- PbSnCl4 (space group No. 166), (11-20) in-plane biaxial strain of -2.4%: PBE elastic strain energy 5.223 meV atom⁻¹, ⟨σ_∥⟩ (tension positive) -1.268 GPa
- GaScO3 (space group No. 161): PBE mean atomic volume 11.0 Å³/atom
- Al3InAs4 (space group No. 215): GW (G0W0 from PBE) calculated minimum direct energy gap 1.976 eV
- PtReSe4 (space group No. 156): rev-vdW-DF2 mass density 8.939 g/cm^3, average distance from each atom to its closest neighbor 2.531 Å, lattice parameter a 3.621 Å, unit cell dimension c 11.41 Å, mean distance between the rhenium site and the 6 closest atoms 2.554 Å
- cubic perovskite lead metastannate: RPBE mean atomic volume 14.8 Å³/atom [observed: PbSnO3 (Fd-3m): volume = 15.39 Å³/atom (diffraction)]
- TaSSe (space group No. 187): LDA mean atomic volume 19.7 Å³/atom
- copper indium diselenide (space group No. 115), (001) in-plane biaxial strain of +2%: r²SCAN (remark: without LO-TO splitting) highest optical phonon frequency at Γ 200 cm-1 [observed: unstrained CuInSe2 (I-42d): highest zone-centre phonon = 212 cm⁻¹ (unpolarised far-infrared reflectivity)]
- ScVMo2 (space group No. 10): SevenNet-l3i5 (machine-learned potential) formation enthalpy 0.09 eV per atom
- Ca3Cu2O4Cl2 (space group No. 139): r2SCAN+D3(BJ) lattice parameter a 3.837 Å, unit cell dimension c 21.06 Å, mass density 4.094 g/cm^3, average distance from each atom to its closest neighbor 2.226 Å [observed: a = 3.863 Å (powder)]
- Cs2LiAsBr6 (space group No. 123): revTPSS (remark: doubtful) electronic density of states near the Fermi level (within about 0.2 eV) 0.154 states/eV per atom
- GaAl3S6 (space group No. 146), (0001) biaxial strain, ε_∥ = +1.6%, ε_⊥ = 0: PBE elastic strain energy 6.135 meV atom⁻¹, ⟨σ_∥⟩ (tension positive) 3.470 GPa
- Ti3Nb3Al2C4 (space group No. 164), (0001) biaxial strain, ε_∥ = +3%, ε_⊥ = 0: PBE calculated band gap E_g 0.00 eV
- AgPdCuBi (space group No. 156): WC electronic density of states near the Fermi level (within about 0.2 eV) 0.375 states/eV per atom, avg. Fermi velocity v_F 7.563 10⁵ m/s
- hexagonal germanium dioxide: PBEsol lowest ω_opt(Γ) (< 0 if imaginary) 118.1 cm-1, mean electronic dielectric constant ε_∞ 3.176, static refractive index n(0) averaged over directions 1.782, birefringence Δn (n_e − n_o) 0.031 [observed: refractive index = 1.735 (quartz), size of the birefringence = 0.04 (hexagonal); GeO2 (P42/mnm): electronic permittivity = 4.4 (along c)]
- Sn2ScTaO6 (space group No. 123): SevenNet-0 (machine-learned potential) (remark: without LO-TO splitting) highest optical phonon frequency at Γ 739 cm-1
- LiAgCl2 (space group No. 166), -1.6% strain applied along the [1-100] axis: optB88-vdW lowest ω_opt(Γ) (< 0 if imaginary) 77.62 cm-1